Task: estimate the r2SCAN result for KPd4Se2Cl4 (P-42m, #111).
Answer: bulk elastic modulus 32 GPa

Task: estimate the r2SCAN result for a (20-23)-oriented surface of BaAuSi (P63/mmc, #194).
Answer: specific surface energy 0.7 J m-2

Q: What does r2SCAN give for a (001)-oriented surface of SrGa2B2O7 (Cmcm, #63)?
A: The specific surface energy is 1.1 J m-2.

Q: What does r2SCAN+rVV10 give for BaGeF6 (R-3m)?
A: The V/N is 14 Å³ per atom.
When BaGeF6 (R-3m) is measured, the volume is 13.63 Å³/atom (diffraction).

Task: estimate the r2SCAN+rVV10 result for NdTa2O6F (Imma) (remark: 4f moments left out).
Answer: magnetization M 0.0 μ_B/atom

Task: estimate the r2SCAN result for Rb2BaAu4 (I-42d, #122).
Answer: modulus of elasticity in shear 7 GPa and elastic modulus 19 GPa

Q: What does r2SCAN+rVV10 give for GaTi4Se8Cl3 (P3m1, #156)?
A: The modulus of elasticity in shear is 14 GPa and the elastic modulus is 36 GPa.

Task: estimate the RPBE result for a (112)-oriented surface of IrCu2Zn5 (P4/mmm, #123) (slab: large).
Answer: RPBE-calculated hydrogen adsorption energy ΔE_H* -0.39 eV, RPBE-calculated sulfur adsorption energy ΔE_S* -1.02 eV and RPBE adsorption energy difference E_ads(H) − E_ads(S) 0.63 eV

Task: estimate the r2SCAN+D4 result for yttrium dichloride (P63/mmc, #194).
Answer: V/N 26 Å³ per atom

Task: estimate the r2SCAN result for a (112)-oriented surface of MgSiB2 (P42/mmc, #131).
Answer: specific surface energy 1.1 J m-2

Task: estimate the r2SCAN result for monoclinic NiP2 (C2/c).
Answer: V/N 15 Å³ per atom
Experiment gives it a volume of 14.50 Å³/atom (diffraction).

Q: What does r2SCAN+rVV10 give for GdIn23As8Se24 (Cm, #8)?
A: The crystal density is 5.35 g/cm3, the energy above the convex hull of competing phases is 48 meV atom⁻¹ and the cohesive energy is 3.36 eV/atom.

Q: What does r2SCAN+rVV10 give for Rb2SrCa6 (P-3m1, #164)?
A: The formation enthalpy is 0.1 eV/atom.

Task: estimate the r2SCAN+rVV10 result for a (11-1)-oriented surface of K6Bi2O (C2/m, #12).
Answer: specific surface energy 0.3 J m-2

Task: estimate the r2SCAN+rVV10 result for the (114) surface of Be2GeSiP4 (I-42m) (remark: may be polar).
Answer: specific surface energy 1.5 J m-2

Q: What does derived from HSE06, and from the study of doping limits (r2SCAN, against HSE06's band edges) give for Y2MoN4 (Pnma, #62)?
A: The width of the Fermi-level window between the doping limits is 2.54 eV.

Task: estimate the r2SCAN result for V_O^0 in Mn3Nb7O14 (Cmcm, #63) (O-rich growth conditions).
Answer: ΔEf 5.4 eV

Task: estimate the r2SCAN result for the (10-10) surface of CuTaO3 (R-3c).
Answer: valence band maximum below the vacuum level 4.8 eV

Q: What does r2SCAN+rVV10 give for Ge3Te2Se (P-3m1)?
A: The modulus of elasticity in shear is 49 GPa and the elastic modulus is 115 GPa.

Q: What does HSE06 give for SnSi2N4 (R-3, #148)?
A: The formation enthalpy is -0.7 eV/atom.

Q: What does r2SCAN give for the (211) surface of LiScAg2 (Fm-3m)?
A: The specific surface energy is 1.1 J m-2.

Task: estimate the r2SCAN+U ΔSCF, scaled to measurement result for stillwellite-type calcium borophosphate.
Answer: est. first 4f-to-5d transition energy of Ce(III) in absorption 4.30 eV

Q: What does r2SCAN+U give for LiCoV4O8 (Imm2)?
A: The magnetization M is 0.3 μ_B/atom.

Task: estimate the r2SCAN+U+rVV10 result for MgV2F12 (R-3, #148).
Answer: theoretical direct band gap 3.65 eV

Task: estimate the r2SCAN result for the (010) surface of La3BN (Pnma).
Answer: specific surface energy 0.6 J m-2

Task: estimate the r2SCAN result for Ni5Pt3O12 (R3c, #161).
Answer: crystal density 8.86 g/cm3, energy above the convex hull of competing phases 34 meV atom⁻¹, cohesive energy 4.60 eV/atom and density of states at the Fermi energy 0.25 per eV per atom

Q: What does r2SCAN give for Ni2GeTe (P3m1, #156)?
A: The formation enthalpy is -0.2 eV/atom.

Q: What does a learned potential, on slabs that it relaxed and DFT didn't give for Nb4In2SnB2 (P-6m2)?
A: The Wulff-averaged surface energy from slabs optimized by a machine learning interatomic potential without DFT relaxation is 1.58 J m-2, the area fraction of the dominant facet family in the Wulff shape (MLIP-relaxed slabs, no DFT relaxation) is 47 %, the flatness of the equilibrium crystal shape from slabs relaxed with a machine-learning potential rather than DFT is 1.83, the Wulff shape elongation (MLIP-relaxed slabs, no DFT relaxation) is 1 and the Wulff particle sphericity Ψ (surface slabs relaxed by a machine-learning force field, not DFT) is 0.83.

Q: What does derived from the study of a defect (r2SCAN, against HSE06's band edges), and from the study of self-trapping (r2SCAN, with the carrier's self-interaction removed) give for calcium metatantalate (Pmc21, #26)?
A: The energy change on substituting a proton for a hole is -1.66 eV.

Task: estimate the r2SCAN result for Hf2Pt3In2 (I4/mmm).
Answer: magnetization M 0.0 μ_B/atom

Q: What does RPBE give for a (01-12)-oriented surface of Ti3W2C4N (R-3m, #166)?
A: The RPBE-calculated nitrogen adsorption energy ΔE_N* is -1.17 eV.

Task: estimate the r2SCAN result for a (001)-oriented surface of FeB-type YPt (Pnma, #62).
Answer: E_vac − EF 3.2 eV